DFT results

| formula | space group | system | method | result | experiment |
|---|---|---|---|---|---|
| face-centered cubic Pd | - | - | PBE | density of states within about 0.2 eV of the Fermi level 2.109 states/eV per atom; mean Fermi velocity 2.956 10⁵ m/s | - |
| MnZnS₂ | Cm, #8 | +2% biaxial strain parallel to (010) | LDA | largest spin moment on one atom 3.846 μB | - |
| CuAlTe₂ | P3m1, #156 | - | PBEsol | formation energy -0.21 eV per atom | - |
| HfZr2GeO8 | Amm2 | at 3 GPa | PBE0@PBE | calculated smallest direct gap 5.086 eV | - |
| Sr₂HgMoO₆ | Fm-3m, #225 | at 7.5 GPa | AM05 | calculated smallest direct gap 1.659 eV | - |
| HgCd₂O₃ | Cm, #8 | - | PBE | density 7.444 g/cm³; mean distance to the nearest neighbour 2.234 Å; lattice constant a 13.38 Å; lattice constant b 3.716 Å; lattice constant c 8.738 Å; β of the conventional cell 103.5 ° | - |
| Nb2S3Se | - | sheet, +4.8% biaxial strain in its plane | LDA | density of states within about 0.2 eV of the Fermi level 0.861 states/eV per atom; energy relative to the unstrained cell 58.80 meV/atom; mean in-plane stress, positive in tension 5.880 N/m | - |
| TlCuTiN₂ | P-4m2, #115 | - | PET-OMat-S (machine-learned potential) | volume 16.8 Å³ per atom | - |
| ordered InTe₀.₅S₀.₅ | Fmmm, #69 | at 4 GPa | PBEsol | calculated band gap 0.00 eV | - |
| tetragonal CsAuI₃ | - | +1.2% biaxial strain parallel to (100) | PBE | volume 45.5 Å³ per atom | unstrained CsAuI3 (I4/mmm): volume = 41.49 Å³/atom (297 K, diffraction) |
| Pt2Cu3 | I4/mmm | - | EAM (force field) | volume 12.9 Å³ per atom | - |
| PbSnSe₂ | R-3m, #166 | - | PET-OMat-S (machine-learned potential) | elastic constant C44 38.39 GPa; Poisson's ratio (Hill average) 0.285; longitudinal speed of sound in a polycrystal 3.321 km/s; transverse speed of sound in a polycrystal 1.819 km/s; elastic Debye temperature 196.8 K | - |